* Sr2CdP2 (space group Ibam, orthorhombic), cell parameters taken from Sr2ZnP2: PBE hole effective mass (harmonic mean over directions) 0.358 m0
* Ta2V3CN4 (space group P3m1), +2.4% biaxial strain in the (10-10) plane, other dimensions held: PBE avg. NN distance rNN 2.141 Å, min. V–1NN distance 2.097 Å, distance from V to its farthest first-shell neighbor 2.199 Å
* MgCuO2 (space group P3m1, trigonal): PBE volumetric mass density 4.156 g/cc, avg. NN distance rNN 1.973 Å, unit-cell parameter a 3.271 Å, unit-cell edge length c 10.33 Å, ⟨dNN⟩ (Cu site, 4-fold coordination) 1.985 Å
* NbTi2Si6 (space group C222, orthorhombic), uniaxial strain ε = +1.5% along [010]: PBEsol electronic density of states near the Fermi level (within about 0.2 eV) 0.312 states/eV per atom
* yttrium niobate (space group Cmmm, orthorhombic), at a pressure of 7.5 GPa: GW (G0W0@PBE) calculated direct band gap 3.769 eV; vs experimental value: YNbO4 (monoclinic fergusonite, C2/c) at ambient pressure: band gap 4.55 eV (powder, UV-vis diffuse reflectance)
* Li2YTe2F (space group Cmmm, orthorhombic): PBEsol cell volume per atom 26.1 Å³ per atom
* NbV3O8 (space group Cm, monoclinic): PBEsol calculated energy band gap 0.00 eV
* BiSb3Se3Te3 (space group R3m, rhombohedral), at a pressure of 1.5 GPa: r²SCAN+D3(BJ) dilatation ΔV/V -3.971 %
* Al2NP (space group R3m, rhombohedral), +2% equibiaxial strain in (11-20): LDA E_strain 8.934 meV atom⁻¹, mean biaxial stress (tension positive) 4.630 GPa
* orthorhombic nickel germanide (space group Pnma, orthorhombic), uniaxial strain ε = -2.25% along [100]: PBE cell volume per atom 13.6 Å³ per atom; vs experimental value: unstrained NiGe (Pnma): volume 13.40 Å³/atom (diffraction)
* Sr3Zr2O7 (space group I4/mmm, tetragonal): PBE cell volume per atom 15.2 Å³ per atom
* InVP2Cl2 (space group Pm, monoclinic), -0.5% equibiaxial strain in (100): rev-vdW-DF2 calculated energy band gap 0.17 eV
* Ca3LaPb8 (space group P-4m2, tetragonal): PET-OMat-S (machine-learned potential) cell volume per atom 34.7 Å³ per atom
* Cd4ZnSe5 (space group Imm2): PBE+D3 cell volume per atom 27.5 Å³ per atom
* lanthanum ferrite (space group R-3c, rhombohedral), spin-restricted: PBEsol unit-cell parameter a 5.400 Å, unit-cell edge length c 12.87 Å, volumetric mass density 7.441 g/cc, avg. NN distance rNN 2.012 Å; vs experimental value: LaFeO3 (perovskite, Pnma): density 6.631 g/cm³ (from unit-cell volume)
* WGe2 (space group I4/mmm): CHGNet 0.3.0 (machine-learned potential) minimum optical phonon frequency ω_min at the Γ point (imaginary modes negative) 90.94 1/cm
* VTaGe4 (space group Pmc21): r2SCAN cell volume per atom 16.0 Å³ per atom
* In3Al2As5 (space group Cm, monoclinic): SevenNet-0 (machine-learned potential) Debye temperature derived from elastic moduli 237.9 K
* Pb2ZrHfO6 (space group R3m, rhombohedral), uniaxial strain ε = +1.6% along [0001]: LDA hole effective mass (harmonic mean over directions) 0.773 m0, E_strain 1.779 meV atom⁻¹, uniaxial stress (tension positive) 2.499 GPa
* NaRb3H4 (space group Pmmm, orthorhombic), uniaxial strain ε = -0.5% along [010]: CHGNet 0.3.0 (machine-learned potential) cell volume per atom 23.4 Å³ per atom
* CuAu-ordered GaAlN2, +3% axial strain along [001] at fixed cross-section: LDA calculated direct band gap 2.755 eV
* Ti2W2AlC3 (space group P3m1, trigonal), ε_biax = +1.5% in the (0001) plane, all other strains zero: SCAN electronic density of states near the Fermi level (within about 0.4 eV) 0.286 states/eV per atom
* Ta5MoN6 (space group P-6m2, hexagonal): r2SCAN volumetric mass density 14.01 g/cc, avg. NN distance rNN 2.218 Å, unit-cell parameter a 2.936 Å, unit-cell edge length c 17.22 Å, ⟨dNN⟩ (Ta site, 6-fold coordination) 2.224 Å
* Pd2GeSi (space group P21/m), on the lattice of Ni2GeSi: PBEsol electronic density of states near the Fermi level (within about 0.2 eV) 0.185 states/eV per atom
* HfTiSe4 (space group C2/m, monoclinic), -2.25% equibiaxial strain in (001): LDA calculated energy band gap 0.00 eV
* W2GeSi3 (space group Amm2, orthorhombic), -1.5% equibiaxial strain in (001): MACE-MPA-0 (machine-learned potential) cell volume per atom 13.6 Å³ per atom
* bismuth ruthenate pyrochlore, -1.5% equibiaxial strain in (110): MACE-MPA-0+D3(BJ) (machine-learned potential) cell volume per atom 12.5 Å³ per atom
* Ti4VCrC4 (space group C2/m, monoclinic), -2.4% equibiaxial strain in (001): LDA electronic density of states near the Fermi level (within about 0.2 eV) 0.493 states/eV per atom, E_strain 19.16 meV atom⁻¹, mean biaxial stress (tension positive) -12.68 GPa
* TaTi2N3 (space group Cm, monoclinic): revTPSS (remark: doubtful: it includes the strain energy of another functional's geometry) formation energy -1.38 eV per atom
* omega-titanium, +2% equibiaxial strain in (10-10): GFN1-xTB (tight binding) (remark: without LO-TO splitting) maximum zone-center phonon frequency (no LO-TO splitting) 280 1/cm
* tantalum (space group Im-3m, cubic), +1% equibiaxial strain in (001): PBE cell volume per atom 18.4 Å³ per atom; vs experimental value: unstrained Ta (Im-3m): volume 18.06 Å³/atom (diffraction)
* HfMoO5 (space group Pmn2_1, orthorhombic), at a pressure of 6 GPa: PBE (remark: doubtful) hole effective mass (harmonic mean over directions) 3.295 m0